CdZnSSe [P3m1], (11-20) surface, 6.1 Å film; GGA-PBEsol; electron affinity 4.00 eV
Al$_{2}$CuNi [P4/mmm, #123], (110) face, d$_{slab}$ = 6.2 Å; MACE-MPA-0 (machine-learned potential); surface energy 1.23 J/m²
MoPBr, point defect P$_{Br}^{×}$ in a sheet, 36-site supercell; LDA (remark: doubtful); work function 3.92 eV
WSiC$_{2}$ [P3m1, #156], point defect In$_{W}$ (site 2 of 2), 12.5% In-doped; rVV10; density of states within about 0.4 eV of the Fermi level 0.354 states/eV per atom
L12 Pd$_{3}$Fe, (111) face, d$_{slab}$ = 9.0 Å; r²SCAN; density of states within about 0.2 eV of the Fermi level 0.640 states/eV per atom; spin polarisation near the Fermi level -55.15 %; largest spin moment on one atom 3.532 μB
MnLiAs [P4/nmm, #129], point defect Li$_{As}^{×}$, supercell size: 24 atoms, reference: pure elements; PET-OMat-S (machine-learned potential); formation energy 3.31 eV
calcite-type GaBO$_{3}$ [R$\bar{3}$c, #167], point defect Ge$_{B}$, 1/8 substitution; r2SCAN+rVV10; computed widest gap near the Fermi level 3.208 eV; computed gap between filled and empty levels 0.721 eV
orthorhombic MgLiN, (001) face, d$_{slab}$ = 7.5 Å; GGA-PBEsol; electron affinity 2.65 eV
Hg$_{4}$S$_{2}$SeTe [Cm, #8], (010) face, d$_{slab}$ = 4.3 Å; GGA-PBEsol; electron affinity 4.10 eV
Sn$_{2}$Si$_{3}$ [Cm, #8], point defect O$_{i}^{×}$, 30-atom supercell, Si-rich conditions; MACE-MPA-0 (machine-learned potential); formation energy -2.01 eV
CuPbSrO$_{3}$ [Imm2, #44]; GGA-PBEsol; volume 14.5 Å³ per atom
Gd$_{2}$O$_{3}$ [R$\bar{3}$c, #167]; GGA-PBEsol; volume 15.0 Å³ per atom; vs experiment: Gd2O3 (Ia-3): volume = 15.70 Å³/atom (diffraction)
Co$_{4}$Ru [C2/m, #12], (001) face, d$_{slab}$ = 10.5 Å; vdW-DF-C09; density of states within about 0.2 eV of the Fermi level 1.559 states/eV per atom; spin polarisation near the Fermi level -27.60 %; largest spin moment on one atom 1.561 μB
YGdGe$_{2}$ [Amm2, #38], (010) face, d$_{slab}$ = 4.3 Å; LDA+U; magnetic moment 1.96 μB per atom
wurtzite ZnTe, point defect Zn$_{i}^{×}$, 36-site supercell; GGA-PBE; largest shift of a host atom 0.070 Å
Rh$_{2}$ZnO$_{4}$ spinel; GGA-PBE (remark: doubtful); static dielectric constant 13.0
layered hexagonal AlN; PBE+D3(BJ); computed smallest direct gap 3.223 eV; vs experiment: AlN (F-43m): smallest direct gap = 5.93 eV (film, spectroscopic ellipsometry)
MoW$_{3}$Te$_{8}$ [Pm, #6], point defect Sb$_{Te}$ (site 8 of 8), 1/16 substitution; PBE+D3(BJ); lattice constant a 6.319 Å; lattice constant b 3.488 Å; lattice constant c 13.31 Å; mean distance from the doped site to its 3 nearest neighbours 2.801 Å; change in volume per atom -1.101 %
NbTaHfC$_{3}$ [P3m1, #156], point defect Ta$_{Hf}^{×}$, supercell size: 24 atoms, reference: pure elements; r2SCAN+rVV10 (remark: doubtful: it includes the strain energy of another functional's geometry); formation energy 1.08 eV
ZrSiO$_{4}$ [I4$_{1}$/amd, #141], (110) face, d$_{slab}$ = 9.3 Å; GGA-PBE; ionization energy 7.77 eV
Ga$_{3}$CaSr$_{2}$Ge$_{3}$H$_{3}$ [R3, #146]; PW91; energy of mixing from CaGaGeH and SrGaGeH in the P3m1 structure 1.296 meV/atom
In$_{2}$AsSb [P3m1, #156], (11$\bar{2}$0) face, d$_{slab}$ = 6.8 Å; HSEsol; ionization energy 5.45 eV
HfSiTe [P4/nmm, #129]; MACE-MPA-0 (machine-learned potential); volume 21.9 Å³ per atom; vs experiment: volume = 21.84 Å³/atom (diffraction)
NiMg$_{2}$ [I4/mcm, #140], (101) face, d$_{slab}$ = 9.9 Å; LDA; mean distance to the nearest neighbour 2.489 Å; distance between the film's outermost nuclei 8.535 Å; shortest distance between two atoms 2.349 Å
HfW2ZrSi4 [Pm]; r2SCAN+SOC; density of states within about 0.4 eV of the Fermi level 0.458 states/eV per atom
PbSnSeTe [P4/nmm, #129], (100) face, d$_{slab}$ = 4.4 Å; HSE; computed smallest direct gap 1.749 eV
α-Sn; GFN1-xTB (tight binding); shear modulus (Hill average) 17.59 GPa; Young's modulus (Hill average) 47.97 GPa; elastic constant C11 74.61 GPa; elastic constant C12 50.91 GPa; elastic constant C44 22.91 GPa; Poisson's ratio (Hill average) 0.364; vs experiment: C11 = 69 GPa (semiconducting form), C12 = 29.3 GPa (inelastic neutron scattering), C44 = 32 GPa (inelastic neutron scattering data); Sn (I41/amd): Young's modulus = 44.3 GPa (tensile), Poisson's ratio = 0.34 (polycrystal, rolled); Sn (β (tetragonal), I41/amd): shear modulus = 20.6 GPa
SnC [P63mc], B substituting for C (site 2 of 3), 1 in 24; HSE; computed gap between filled and empty levels 0.000 eV
BiSb$_{3}$Te$_{6}$ [Pm, #6]; PBE+D3(BJ); lattice constant a 7.455 Å; lattice constant b 4.300 Å; lattice constant c 10.25 Å; density 6.981 g/cm³; mean distance to the nearest neighbour 3.029 Å; β of the conventional cell 104.1 °
ZrGeO$_{4}$, slab cut parallel to the (001) plane, t ≈ 10 Å, outermost O atoms replaced with Se; AM05; ionization energy 4.72 eV
AlAg$_{2}$F$_{5}$ [P4/mmm, #123]; GGA-PBE; volume 14.8 Å³ per atom
TaNbMo2C2 [P3m1], N substituting for C (next to 6 Mo), 25% N; LDA; density of states within about 0.4 eV of the Fermi level 0.480 states/eV per atom